Simulation summary

r²SCAN+SOC predicts that Ba₂AuSi in R3m, rhombohedral has an average DOS within approximately ±0.2 eV of the Fermi level of 0.646 states/eV per atom and an average Fermi velocity of 3.282 10⁵ m/s.
Experiment gives Na3ScBr6 (P-31c) a volume of 29.78 Å³/atom (diffraction). CHGNet 0.3.0 (machine-learned potential) predicts that Na₃ScBr₆ in P3̄1c, trigonal has a cell volume per atom of 31.8 Å³/atom.
GGA-PBEsol predicts that TaNbW₂Co₁₂ in P3m1, trigonal has an average DOS within approximately ±0.4 eV of the Fermi level of 0.909 states/eV per atom.
GGA-PBEsol predicts that the (101̄0) face of GdAuSn in P6₃mc, hexagonal (t_film = 4.0 Å) has a total magnetic moment per atom of 2.46 μ_B/atom.
rVV10 gives a 2D form of CoFCl in P2₁/m, monoclinic (2L) a total magnetic moment per atom of 1.00 μ_B/atom.
MACE-MPA-0 (machine-learned potential) predicts that MgNi2Cu3 in R-3m has an elastic tensor component C44 of 39.85 GPa, a VRH Poisson's ratio of 0.322, a polycrystalline longitudinal sound velocity of 5.005 km s⁻¹, a polycrystalline shear wave velocity of 2.566 km s⁻¹ and a Debye characteristic temperature from elastic data of 370.4 K.
r²SCAN+D4 predicts that silicon monoselenide in Cmc2₁, orthorhombic has a direction-averaged hole mass mh (harmonic mean) of 0.996 m0.
r²SCAN+SOC gives the (112̄0) face of Ca₄Ag₂InGa in R3̄m, rhombohedral (t_film = 13.0 Å) a work function φ of 3.20 eV.
r²SCAN+SOC gives a neutral missing gallium atom (v_Ga) (8-fold site) in Ca₂Pt₄AgGa₃ in P4̄m2, tetragonal (30-site supercell) an average DOS within approximately ±0.4 eV of the Fermi level of 0.325 states/eV per atom.
GAM gives the (100) face of Ta₄W in I4/m, tetragonal (t_film = 7.3 Å) a γ_surf of 3.73 J m-2.
GGA-PBEsol predicts that Mg substituting for Ge in rutile GeO2 in P42/mnm (1 in 8) (remark: doubtful) has a substitution energy of 1.83 eV.
LDA predicts that the (010) face of PtSeTe in P2₁/m, monoclinic (t_film = 9.8 Å) has a work function φ of 5.20 eV.